quaternary Heusler AlCoMnNi by r²SCAN (remark: without LO-TO splitting) → top zone-centre optical mode 339 cm⁻¹
CoCrFeGe (F-43m) by optB86b-vdW (remark: doubtful) → net magnetic moment μ 0.66 μ_B/atom [measured: saturation moment per atom 0.75 μB (polycrystal, 5 K, M(H) in a PPMS)]
AuGa4InY (P4/mmm) by SevenNet-0 (machine-learned potential) → heat of formation -0.40 eV per atom
AuSn (P2_1/m) by PET-MAD-S 1.6 (machine-learned potential) → volume per atom 22.3 Å3/atom [measured: AuSn (P63/mmc): volume 22.35 Å³/atom (diffraction)]
Mg3O4Zn (Pmm2) by sX-LDA → calculated min. direct gap 4.302 eV
F6MgPb (R-3), keeping the CdPbF6 lattice by GGA-PBEsol → lowest Γ-point phonon frequency excluding acoustic modes (imaginary reported as negative) 66.05 cm⁻¹, ε_∞ (isotropic average) 2.269, directionally averaged long-wavelength refractive index 1.506, n_e − n_o 0.016
half-Heusler TiPtSn (F-43m) by PET-OMAD-S (machine-learned potential) → incompressibility 143 GPa
WZ indium(III) phosphide, [1-100] axis strained uniaxially by +0.5% by B3PW91 → calculated energy band gap 1.61 eV [measured: InP (P63mc): band gap 1.42 eV (nanostructure, 300 K, photoluminescence)]